First-principles data

CaZrGeO₅ (C2/c, #15), -0.8% biaxial strain in the (001) plane
functional: r2SCAN
volume: 13 Å^3/atom

KSr₂O₆I (R-3, #148)
functional: PBEsol+D3(BJ)
volume: 15 Å^3/atom

LuRhF₆ (R-3, #148)
functional: HSE06
volume: 16 Å^3/atom

NiZn₈ (I4/mmm, #139)
functional: HSE03
volume: 14 Å^3/atom

RuAl7 (Cmmm)
functional: PBEsol
volume: 15 Å^3/atom

Al4TiSnO10 (Amm2)
functional: LDA
volume: 10 Å^3/atom

InPS3 (Immm)
functional: PET-OMAD-S (machine-learned potential)
volume: 23 Å^3/atom

Cu₂HgSiSeS₂Te (Cm, #8), -0.5% uniaxial strain along [100]
functional: r2SCAN
volume: 22 Å^3/atom

CsVOBrCl3 (P1)
functional: r2SCAN
volume: 29 Å^3/atom

Y₂Ni₂Te (P-6m2, #187), -1% biaxial strain in the (0001) plane
functional: HSE06
volume: 22 Å^3/atom

NbMo₅Pt₂ (P-4m2, #115)
functional: PBEsol
volume: 15 Å^3/atom

LaAgInGa₂ (Imm2, #44)
functional: BLYP
volume: 25 Å^3/atom

Sc₃RuPt₂ (P4/mmm, #123)
functional: PBEsol
volume: 17 Å^3/atom

Al₃NPAs (Imm2, #44), -2% biaxial strain in the (001) plane
functional: revTPSS
volume: 17 Å^3/atom

WAlO₄ (Cmmm, #65), -3% uniaxial strain along [001]
functional: r2SCAN
volume: 10 Å^3/atom
experiment: unstrained WAlO4 (C2/m): volume 9.78 Å³/atom (diffraction)

Mo2TaVC2 (Cm)
functional: PET-OMat-S (machine-learned potential)
volume: 13 Å^3/atom